DFT results

| Compound | Space group | System | Functional | Remark | Result | measured |
|---|---|---|---|---|---|---|
| Ag5HgSbO6 | No. 163 | - | r²SCAN | - | volume 14.5 Å³/atom | - |
| tin monoselenide | - | sheet | PW91 | doubtful: the cell's symmetry or starting geometry may have kept it from a lower structure; without LO-TO splitting | highest optical phonon frequency at Γ 195 cm-1 | - |
| Li5NCl2 | No. 166 | - | r²SCAN | - | ε_s 9.7 | - |
| W2Mo2S7Te | No. 156 | - | PET-OMAD-S+D3(BJ) (machine-learned potential) | - | lowest zone-center optical phonon frequency (negative if imaginary) 22.74 cm-1 | - |
| Ge2BiSb3Te8 | No. 6 | -2% (001) biaxial strain | rev-vdW-DF2 | - | longest Ge–X distance (X = first-shell neighbor) 2.848 Å; relative change in the (001) interplanar spacing 2.332 % | - |
| Ni3AuCu2Sn2 | No. 6 | +2.4% (001) biaxial strain | GGA-PBEsol | - | relative change in the (001) interplanar spacing -2.608 % | - |
| HfGe2NbO8 | No. 21 | ε_[010] = -1.2%, uniaxial | GGA-PBE | - | cell length a 5.523 Å; unit-cell parameter b 10.08 Å; cell parameter along the c axis 5.522 Å; mass per unit volume 5.885 g/cm³; nearest-neighbor distance averaged over all atoms 1.987 Å; shortest O nearest-neighbour distance 1.968 Å | - |
| hexagonal-diamond Ge | P63/mmc | +0.8% uniaxial strain along [11-20] | GGA-PBE | without LO-TO splitting | highest optical phonon frequency at Γ 271 cm-1 | unstrained Ge (4-layer polytype, P63/mmc): highest zone-centre phonon = 299 cm⁻¹ (powder, Raman) |
| HgCd3S2Se2 | P3m1 | on the lattice of HgZn3S2Se2 | HSE06@PBE | - | computed lowest direct band-gap energy E_dir 1.435 eV | - |
| MnFe6Pt | No. 65 | under 3 GPa | PW91 | - | net spin moment 2.21 μ_B/atom | - |
| SnPbS2 | No. 123 | - | GGA-PBEsol | - | lowest zone-center optical phonon frequency (negative if imaginary) -79.43 cm-1 | - |
| cubic dititanium carbide | - | -3% (001) biaxial strain | GFN1-xTB (tight binding) | - | volume 12.3 Å³/atom | - |
| CsLi3S2 | No. 164 | - | r²SCAN | - | directional harmonic mean hole mass ⟨1/m_h*⟩⁻¹ 2.524 mₑ | - |
| β-InSe | P63/mmc | - | LDA | doubtful: the gap is so narrow that the bands may be inverted | electron effective mass m* 0.05 mₑ | InSe (phase not stated): electron mass = 0.143 m_e |
| InI | - | sheet | GGA-PBEsol | - | ionization energy 4.71 eV | - |
| HfVO4 | No. 7 | +1% (001) biaxial strain | GGA-PBEsol | - | net spin moment 0.17 μ_B/atom | - |
| SnGeSi6 | No. 111 | - | GW (G0W0@PBE) | - | computed lowest direct band-gap energy E_dir 0.552 eV | - |
| Cs2PbSe3 | C2/m | - | WC | doubtful | directional harmonic mean hole mass ⟨1/m_h*⟩⁻¹ 0.337 mₑ | - |
| gamma-silicon nitride | - | - | PBE0@PBE | - | computed VBM–CBM gap 5.41 eV | band gap = 4.8 eV (c (cubic)) |
| Ti3VSi4 | No. 47 | +3% (010) biaxial strain | WC | doubtful: the average over energy may be far from the value at the Fermi level itself, and can even change the other way | density of electronic states g(E) within roughly 0.2 eV on either side of the Fermi level 0.721 states/eV per atom | - |
| La2S2Se | No. 164 | - | r2SCAN+D3(BJ) | doubtful | directional harmonic mean hole mass ⟨1/m_h*⟩⁻¹ 1.682 mₑ | - |
| In2Ga6Se5S3 | No. 156 | - | PBE+D3(BJ) | - | volume 24.6 Å³/atom | - |
| W4S5Se3 | Pm | - | GFN1-xTB (tight binding) | doubtful: it relaxed to a cell whose proportions differ from the given one's by over 8% | directional harmonic mean hole mass ⟨1/m_h*⟩⁻¹ 0.701 mₑ | - |
| TeSe | No. 123 | ε_[110] = -0.75%, uniaxial | GGA-PBEsol | without LO-TO splitting | highest optical phonon frequency at Γ 152 cm-1 | - |
| Sb2Se2Te | No. 166 | +2% (0001) biaxial strain | PBE+D3(BJ) | - | lowest zone-center optical phonon frequency (negative if imaginary) 57.14 cm-1 | - |
| IrCo2 | No. 71 | +3% (010) biaxial strain | PET-OMat-S (machine-learned potential) | - | E_strain 16.01 meV per atom; mean in-plane stress σ_∥ (positive = tensile) 6.850 GPa | - |
| GaAlAsSb | No. 8 | - | PET-MAD-S 1.6 (machine-learned potential) | - | volume 25.9 Å³/atom | - |
| Bi2Sb2SeTe5 | No. 160 | -2.25% (0001) biaxial strain, out-of-plane dimension fixed | MACE-MPA-0+D3(BJ) (machine-learned potential) | - | E_strain 9.661 meV per atom; mean in-plane stress σ_∥ (positive = tensile) -2.262 GPa | - |
| WMo3S6Se2 | No. 156 | +2% (0001) biaxial strain | PBE+D3(BJ) | - | E_strain 11.06 meV per atom; mean in-plane stress σ_∥ (positive = tensile) 5.021 GPa | - |
| Cs2NaBiF6 | Fm-3m | - | LDA+U | - | directional harmonic mean hole mass ⟨1/m_h*⟩⁻¹ 5.176 mₑ | - |
| Ga6Se7 | No. 11 | under 8 GPa | GGA-PBEsol | doubtful | longest Se–X distance (X = first-shell neighbor) 2.663 Å | - |
| TaNb3Co8 | No. 115 | - | r²SCAN | - | density of electronic states g(E) within roughly 0.4 eV on either side of the Fermi level 1.329 states/eV per atom | - |